Simulation summary

MnPt3O8 (manganese platinum oxide), freestanding sheet
functional: HISS
theoretical widest gap near the Fermi level: 3.526 eV
theoretical gap between filled and empty levels: 3.526 eV
largest spin moment on one atom: 2.948 μB

ordered InP0.25As0.75(110) surface (space group #31), 8.3 Å slab
functional: HISS
theoretical smallest direct gap: 1.502 eV

Au-Ag-Cu compound Au5Ag6Cu (space group #71)
functional: EAM (force field)
bulk modulus: 138 GPa

Fe-Sn compound Fe3Sn7 (space group #229)
functional: HSE06 hybrid DFT
theoretical gap between filled and empty levels: 0.112 eV

TlSbTeO6 (space group #149)
functional: HSE06 hybrid DFT
theoretical widest gap near the Fermi level: 2.956 eV
theoretical gap between filled and empty levels: 2.956 eV

Pt4Ni3Sn (space group I4/mmm)
functional: SevenNet-0 (machine-learned potential)
remark: without LO-TO splitting
highest zone-center phonon frequency: 186 cm-1

cubic magnesium peroxide
functional: r2SCAN+rVV10
theoretical band gap: 4.8 eV
experiment: MgO2 (Pa-3): optical gap 4.41 eV (nanostructure, UV-Vis absorption)

Mg9In4 (space group I4/m)
functional: HSE12s
density of states within about 0.4 eV of the Fermi level: 0.346 states/eV per atom

In3AsSSe2(100) surface (space group #31), 6.2 Å slab
functional: DFT (PBEsol)
electron affinity: 4.4 eV

Cs2HgSnTe4 (space group I-42m), (100) surface, 13.5 Å film
functional: HSE06 hybrid DFT
theoretical smallest direct gap: 1.818 eV

Ba-Pd-In compound Ba3Pd7In2, slab model of the (100) surface, slab thickness of about 14 Å, indexed in the ordered cell, In atoms nearest the surface replaced with Ga
functional: DFT (PBEsol)
remark: doubtful: a label or description may not fit the structure that was computed
mean distance to the nearest neighbour: 2.786 Å
height between the outermost atoms: 12.39 Å
distance from a replaced site to the nearest atom of the rest of the film: 2.495 Å

Sc6PtSe2 (scandium platinum selenide) (space group #189), (10-10) surface, 6.5 Å slab
functional: DFT (PBEsol)
work function: 3.2 eV

Ta-Rh-Pt compound Ta5RhPt4 (space group #123), neutral platinum-on-rhodium antisite defect (Pt_Rh), supercell of 40 atoms
functional: DFT (PBEsol)
density of states within about 0.4 eV of the Fermi level: 0.618 states/eV per atom

Sc2C (space group P-3m1), Hf substituting for Sc, 1 in 18
functional: SG4
density of states within about 0.4 eV of the Fermi level: 0.819 states/eV per atom

Ir2Ag3PtNi2Al8 (space group Amm2)
functional: vdW-DF2
remark: doubtful: it includes the strain energy of another functional's geometry
formation energy: -0.4 eV/atom

Sc-Cu-In compound ScCuIn (space group #189)
functional: DFT (PBEsol)
formation energy: -0.4 eV/atom